Computed values

Formula, Space group, Case, Functional, Energy of formation [eV per atom], experiment
orthorhombic Na1 Pd3 Si2, Imm2, -, DFT (r2SCAN), -0.63, -
monoclinic Ir6 Mo1 W2 Zn1, Pm, ISPIN = 1, DFT (r2SCAN), -0.22, -
rhombohedral Li5 O8 V3, R-3m, -, DFT (r2SCAN), -2.52, -
CsAuF4, I4/mcm, -, r2SCAN+rVV10, -1.96, -
Rb2TlYF6, Fm-3m, -, r2SCAN0, -3.34, -
K3Ta2Mo2O12, P4mm, -, DFT (r2SCAN), -2.54, -
Cs2AgF5, P4/mmm, -, DFT (r2SCAN), -2.18, -
LiFe5S8, P-42m, -, DFT (r2SCAN), -0.59, -
PtCd, P4/mmm, -, DFT (r2SCAN), -0.40, -
monoclinic Co1 Li1 O2, C2, -, DFT (r2SCAN), -1.66, "Co1 Li1 O2 (R-3m): formation enthalpy = -679.6 kJ/mol (powder, 300 K)"
monoclinic As1 Ge1, C2, -, r2SCAN+D4, 0.06, -
orthorhombic K2 O4 Tl1 V1, Ccc2, -, DFT (r2SCAN), -2.10, -
orthorhombic Al12 Ba5, Immm, -, DFT (r2SCAN), -0.24, -
orthorhombic Be1 O6 P2, Ibam, -, PBE0, -2.41, -
rhombohedral K1 Mg4 Sb3, R-3m, -, DFT (PBE), -0.47, -
tetragonal K2 Nb2 O5 S1, P4mm, -, r2SCAN+rVV10, -2.51, -
rhombohedral Be1 Mg1 N1, R-3m, -, r2SCAN+rVV10, -0.93, -
monoclinic ordered Cs0.2Li0.8Cl, P2/m, -, DFT (PBE), -1.82, -
triclinic Li8 O9 Sb2, P-1, ISPIN = 1, DFT (r2SCAN), -1.94, -
tetragonal Be1 Li1 N1, P4/nmm, -, DFT (PBE), -0.84, -
DyRh3B2, P6/mmm, -, DFT (PBE), -0.72, -
hexagonal Pb1 Zr5, P-62m, -, DFT (r2SCAN), -0.09, -
monoclinic Cr1 H4 Na1, P21, -, DFT (r2SCAN), -0.11, -
Th2Ta3O11, P-62m, no spin, DFT (r2SCAN), -3.33, -